Calculated properties

Q: What does DFT (PBEsol) give for triclinic Mg2Sb2O7 in P-1?
A: The average electron effective mass is 0.33 m₀.

Experiment gives In0.4Ga0.6N (alloy, P63mc) a band gap of 2.05 eV (film, optical transmission).
Q: What does BLYP give for rhombohedral ordered In0.4Ga0.6N in R3m (-0.5% uniaxial strain parallel to [11-20])?
A: The calculated smallest valence-to-conduction band gap at the same k-point is 0.327 eV.

As measured, MnI2 (trigonal, P-3m1) has an ordered moment of 4.6 μB (for Mn, 1.3 K).
Task: estimate the optB86b-vdW result for monoclinic MnI2 in C2/m.
Answer: maximum local spin moment 4.301 Bohr magnetons

Task: estimate the SevenNet-l3i5+D3(BJ) (machine-learned potential) result for tetragonal Sr2AlNbO6 in P4/mmm.
Answer: bulk elastic modulus 168 GPa

Task: estimate the WC result for rock-salt RbF in Fm-3m (+2% uniaxial strain parallel to [001]).
Answer: average electron effective mass 0.47 m₀

Q: What does r2SCAN meta-GGA give for hexagonal LuGaO3 in P63/mmc?
A: The ΔE (vs. C2/m phase) is -126.5 meV/atom.

Q: What does MACE-MPA-0 (machine-learned potential) give for HfZr2SiO8 in Pmmn?
A: The heat of formation is -3.27 eV per atom.

Q: What does r2SCAN+rVV10+SOC give for C10H9BrClNO2 in P21 (at 2 GPa)?
A: The average electron effective mass is 2.97 m₀.

Q: What does PBEsol+DMFT give for monoclinic Ag2Sb2MnS6 in C2/m?
A: The largest long-lived d-shell local moment in the paramagnetic state is 4.455 Bohr magnetons and the largest instantaneous d-electron local moment is 4.505 Bohr magnetons.

Experimentally, NaBaP (P-62m) has a volume of 28.37 Å³/atom (diffraction).
Task: estimate the DFT (PBEsol) result for NaBaP in F-43m.
Answer: V/N 31.9 Å^3/atom

Q: What does HSE06 hybrid DFT give for cubic TaW2Ru in Fm-3m (remark: doubtful: it includes the strain energy of another functional's geometry)?
A: The heat of formation is 0.14 eV per atom.

Task: estimate the r2SCAN meta-GGA result for rhombohedral Zn3V2O8 in R-3m (under biaxial strain of +2% in the (0001) plane, other dimensions fixed).
Answer: E_strain 7.798 meV/atom and average in-plane stress (tensile positive) 5.389 GPa

Task: estimate the r2SCAN meta-GGA result for rhombohedral Lu2YAlO6 in R-3.
Answer: heat of formation -3.63 eV per atom

Task: estimate the r2SCAN meta-GGA result for Ta2IrO6 in P-3m1.
Answer: crystallographic density D_x 11.54 g/cm3, average nearest-neighbour interatomic distance 2.094 Å, lattice parameter a 3.415 Å, lattice parameter c 9.262 Å and mean Ta-site bond distance (CN = 8) 2.106 Å

Task: estimate the r2SCAN meta-GGA result for cubic WCu7 in Fm-3m.
Answer: heat of formation 0.36 eV per atom

Q: What does DFT (PBEsol) give for orthorhombic Ca2SrCuO4 in Cmmm?
A: The heat of formation is -2.07 eV per atom.